HSE06 gives MgPb6S7 (space group C2/m) an a-axis length of 13.19 Å, a unit-cell parameter b of 5.915 Å, a cell parameter along the c axis of 9.290 Å, a ρ of 6.911 g/cm^3, a mean nearest-neighbour (NN) spacing of 2.768 Å and a β (conventional cell) of 98.47 deg.
HSE06 gives a (010) slab of Ca3Zn4 (space group Immm) (4.4 Å thick film) an average DOS within approximately ±0.2 eV of the Fermi level of 0.594 states/eV per atom.
HSE06 predicts that MgSi2O5 (space group Cmcm) has a ΔE_f of -2.69 eV atom⁻¹.
SOGGA11 predicts that TaW2Mo2Si10 (space group I4/mmm) has an average DOS within approximately ±0.4 eV of the Fermi level of 0.172 states/eV per atom.
HSE12s predicts that P_Se (next to 1 Cd and 3 Mg) in MgCdZnSe3 (space group P3m1) (site fraction 1/12) has a computed E_LUMO − E_HOMO of 0.000 eV.
HSE06 predicts that a (100) slab of YRh2As2 (space group P4/nmm) (4.2 Å thick film) has an average DOS within approximately ±0.2 eV of the Fermi level of 0.455 states/eV per atom.
r²SCAN gives Sc4GeC2Bi (space group P-6m2) an a-axis length of 3.399 Å and a cell parameter along the c axis of 14.24 Å.
optPBE-vdW gives Mg3Zn18S9P2Te10 (space group Cm) (near pair) (remark: doubtful: it includes the strain energy of another functional's geometry) an energy change ΔE on forming the pair from isolated defects of 0.126 eV.
HSEsol predicts that a (110) slab of HgPb2Br4 (space group C2/m) (8.4 Å thick film) (remark: doubtful: it includes the strain energy of another functional's geometry) has an E_surf of 0.14 J/m2.
MACE-MPA-0 (machine-learned potential) gives Li3PSO3 (space group Cm) (remark: doubtful: the cell and its end members may not have kept one structure) a mixing energy relative to Li3PO4 and Li3PS4 in the I-42m structure of 59.03 meV atom⁻¹.
PBEsol predicts that a (10-11) slab of TaNiSi (space group R-3m) (13.2 Å thick film) has a workfunction of 4.81 eV.
DD-r2SCANH predicts that Ti_Ag in AgAlS2 (space group P3m1) (site fraction 1/9) has a computed largest energy gap near the Fermi level of 1.546 eV, a computed E_LUMO − E_HOMO of 1.039 eV, a total magnetic moment per cell of 3 μ_B and a maximum local spin moment of 1.871 μ_B. Experiment gives undoped AgAlS2 (I-42d) a band gap of 3.13 eV (single crystal, room-temperature gap).